compound & space group & system & method & remark & result & experiment \\
\hline
CdMgTe₇Zn₅ & R3m, No. 160 & - & HSE06 hybrid DFT & - & atomic volume 30.5 Å³ per atom & - \\
MnMo₄ & R3̄m, No. 166 & - & MS-PBEl & not the ground state & net magnetic moment μ 0.55 μB per atom & - \\
In2Ga2PAs3 & R3m & - & DFT (PBEsol) & - & atomic volume 24.7 Å³ per atom & - \\
AlInMo₂O₈ & P3̄m1, No. 164 & - & SevenNet-l3i5 (machine-learned potential) & without LO-TO splitting & highest-frequency Γ mode without LO–TO splitting 931 cm^-1 & - \\
B₂InO₆Sr & R3̄, No. 148 & - & OFR2 & - & ΔE_f -2.25 eV per atom & - \\
Au₂MgSe₂SiTe₂ & C2, No. 5 & lattice parameters set to Au₂CdSiSe₂Te₂ values & B3LYP & - & calculated direct gap E_g,dir 1.897 eV & - \\
SnZnZr₆ & P6̄m2, No. 187 & - & PET-OMAD-S (machine-learned potential) & - & B_0 100 GPa & - \\
3R-MoSe₂ & - & uniaxially strained by +0.75% along [112̄0] & r²SCAN+D3(BJ) & - & lattice parameter c 19.42 Å; mass per unit volume 6.845 g/cm³; mean nearest-neighbour distance 2.524 Å; shortest Mo nearest-neighbour distance 2.524 Å; longest Mo–X distance (X = first-shell neighbor) 2.531 Å; mean lateral strain ε_lat -0.177 % & unstrained MoSe2 (3R, R3m): a = 3.292, c = 19.392 Å; unstrained MoSe2 (hexagonal, P63/mmc): density 6.9806 g/cm³ (single crystal) \\
LaNbO₆PbZn & R3, No. 146 & - & r2SCAN meta-GGA & without LO-TO splitting & highest-frequency Γ mode without LO–TO splitting 758 cm^-1 & - \\
CoO₃Si & Pmma, No. 51 & - & r²SCAN+rVV10 & - & ΔE_f -2.19 eV per atom & - \\
Fe₅Ir & Cmmm, No. 65 & - & HSE06 hybrid DFT & - & atomic volume 12.8 Å³ per atom & - \\
ordered In₀.₄Ga₀.₆N & I4̄m2, No. 119 & - & r2SCAN meta-GGA & - & min. optical phonon freq. at Γ (imag. as negative) 87.41 cm^-1; mean κ_lat (T = 300 K) 76.79 W m⁻¹ K⁻¹; phonon thermal conductivity perpendicular to the c-axis at 300 K 91.18 W m⁻¹ K⁻¹; directionally averaged lattice thermal conductivity at 300 K without isotope scattering 84.05 W m⁻¹ K⁻¹ & - \\
MoTa₅Ti₂ & I4/mmm, No. 139 & - & DFT (PBEsol) & - & atomic volume 16.9 Å³ per atom & - \\
LuAl2Ga2N5 & R3m & - & SevenNet-l3i5 (machine-learned potential) & - & ΔE_f -1.01 eV per atom & - \\
HgLiPtTa & F4̄3m, No. 216 & - & rSCAN & - & atomic volume 16.0 Å³ per atom & - \\
Ca2ZnO3 & Cc & - & r²SCAN+D4 & doubtful & orientationally averaged effective hole mass (harmonic average) 3.510 m_e & - \\
zincblende BN & - & uniaxially strained by -1% along [001] & DFT (PBEsol) & - & static dielectric constant κ 6.9 & unstrained BN (cubic, F-43m): static permittivity 7.1 (300 K, IR reflectivity) \\
CsCl-type AlFe & - & - & r²SCAN+rVV10 & - & D(E) averaged from about 0.4 eV below to about 0.4 eV above E_F 1.023 states/eV per atom; spin polarisation in the vicinity of the Fermi level -79.41 %; highest spin moment of any atom 0.848 μ_B & ordered moment 0 μB (for Fe) \\
La2Pd2GeAs & P-6m2 & at 4 GPa & PET-OMAD-S (machine-learned potential) & - & atomic volume 21.0 Å³ per atom & - \\
MgSe₂Te₂Zn₃ & P3m1, No. 156 & pressurized to 2 GPa & MS2 & - & atomic volume 25.5 Å³ per atom & - \\
Ba₂In₃Mg & Cm, No. 8 & (001) biaxial strain, ε = +1.5% & r2SCAN meta-GGA & without LO-TO splitting & highest-frequency Γ mode without LO–TO splitting 206 cm^-1 & - \\
Nb2Si & P-62m & - & r²SCAN+SOC & - & D(E) averaged from about 0.2 eV below to about 0.2 eV above E_F 0.883 states/eV per atom & - \\
Ni₄RhTa & F4̄3m, No. 216 & - & BLYP & - & D(E) averaged from about 0.2 eV below to about 0.2 eV above E_F 1.223 states/eV per atom & - \\
Ba2La2Te3S & Cm & - & r2SCAN meta-GGA & - & ΔE_f -2.04 eV per atom & - \\